Task: estimate the LDA result for SnHf2Se6 in R-3.
Answer: mean atomic volume 24.0 Å³ per atom

Task: estimate the HSE06 result for Zn3MgSe2Te2 in Cm (remark: without LO-TO splitting).
Answer: top zone-centre optical mode 278 cm-1

Task: estimate the PBEsol+DMFT result for cubic perovskite BaMoO3 in Pm-3m (+3.6% biaxial strain in the (001) plane).
Answer: theoretical energy band gap 0.00 eV

Task: estimate the r2SCAN result for GeCu2O4 in C2/c (uniaxially strained by +1.2% along [100]).
Answer: highest spin moment of any atom 0.688 μB, E(ε) − E(0) 1.242 meV/atom and axial stress under uniaxial loading (tensile positive) 3.080 GPa
Measurements on unstrained GeCu2O4 (I41/amd) find an ordered moment of 0.89 μB (for Cu, 2 K, neutron powder diffraction).

Q: What does PBEsol give for In3RhPd5Gd3 in Imm2?
A: The ΔH_mix relative to GdPd2In (Fm-3m) and GdRh2In (Fm-3m) is 10.45 meV/atom, the Hill-averaged Poisson ratio is 0.386, the aggregate compressional wave velocity VP is 3.860 km/s, the polycrystalline transverse sound velocity is 1.666 km/s and the Debye temperature from elastic constants is 210.5 K.

Task: estimate the PBE0 result for dicesium hexachloroplutonate (Cs2PuCl6) in P-3m1 ((11-20) plane strained biaxially by +1.6%).
Answer: highest spin moment of any atom 4.239 μB

Task: estimate the r2SCAN+SOC result for Co2MnMg in P4/mmm.
Answer: average DOS within approximately ±0.2 eV of the Fermi level 0.868 states/eV per atom, highest spin moment of any atom 2.636 μB and largest single-atom μ_orb (magnitude) 0.023 μB

Q: What does r2SCAN give for ordered InP0.8As0.2 in I-4m2?
A: The mean atomic volume is 26.3 Å³ per atom.

Q: What does GAM give for PbLiBr3 in P21/m?
A: The harmonic average of the effective mass of holes over crystal directions is 2.129 m_0.

Q: What does PET-MAD-S 1.6 (machine-learned potential) give for barium fluorosilicate (BaSiF6) in Fm-3m (+4.5% biaxial strain in (001), no Poisson relaxation)?
A: The E(ε) − E(0) is 26.76 meV/atom and the direction-averaged in-plane stress σip (positive for tension) is 4.031 GPa.

Q: What does MACE-MPA-0 (machine-learned potential) give for Ba3Sr3B2P2O6 in P-6m2?
A: The B0 is 52 GPa.

Q: What does PBEsol give for zinc-blende ZnTe (uniaxially strained by +1.2% along [001])?
A: The theoretical smallest direct gap is 1.220 eV.
When unstrained ZnTe (F-43m) is measured, the band gap is 2.26 eV.

Q: What does r2SCAN+SOC give for Sn2GaPtBa in Imm2?
A: The average DOS within approximately ±0.2 eV of the Fermi level is 0.359 states/eV per atom.

Q: What does r2SCAN give for Zn6AuPdIr4 in I4/mmm (remark: without LO-TO splitting)?
A: The top zone-centre optical mode is 236 cm-1.

Task: estimate the PBEsol result for alpha-magnesium sesquicarbide ((001) plane strained biaxially by -1.2%).
Answer: mean atomic volume 12.3 Å³ per atom

Task: estimate the r2SCAN result for Mg2Cd3Se5 in I-4m2 (remark: doubtful: two programs disagree under PBEsol).
Answer: directionally averaged linear coefficient of thermal expansion (CTE) at 300 K 4.084 ppm/°C

Task: estimate the r2SCAN+rVV10 result for L12 Pd3Cr (+4.5% shear, axes [110] and [001]) (remark: not the ground state).
Answer: average DOS within approximately ±0.2 eV of the Fermi level 1.316 states/eV per atom, mean Fermi velocity ⟨vF⟩ 2.758 10⁵ m/s, spin polarization near EF 49.52 %, highest spin moment of any atom 3.389 μB, E(ε) − E(0) 8.320 meV/atom and shearing stress (τ) 4.136 GPa

Q: What does WC give for SrAg2S2 in P-3m1?
A: The mean atomic volume is 21.6 Å³ per atom.

Q: What does PBEsol give for Cs3Li3P2 in R-3m (remark: doubtful)?
A: The harmonic average of the effective mass of holes over crystal directions is 2.243 m_0.

Q: What does MACE-MPA-0+D3(BJ) (machine-learned potential) give for Bi4SSe3Te2 in R3m?
A: The B0 is 36 GPa.

Task: estimate the WC result for lead metaniobate (PbNb2O6) in C2/m ((001) plane strained biaxially by +3%).
Answer: theoretical smallest direct gap 2.793 eV

Task: estimate the r2SCAN result for GaIn6NAs6 in R3m.
Answer: average DOS within approximately ±0.4 eV of the Fermi level 0.090 states/eV per atom

Q: What does PBEsol+D3(BJ) give for cesium calcium bromide (CsCaBr3) in P4/mbm?
A: The theoretical energy band gap is 4.63 eV.

Task: estimate the PET-OMAD-S (machine-learned potential) result for Mo3Ru4Nb2 in P-3m1.
Answer: B0 244 GPa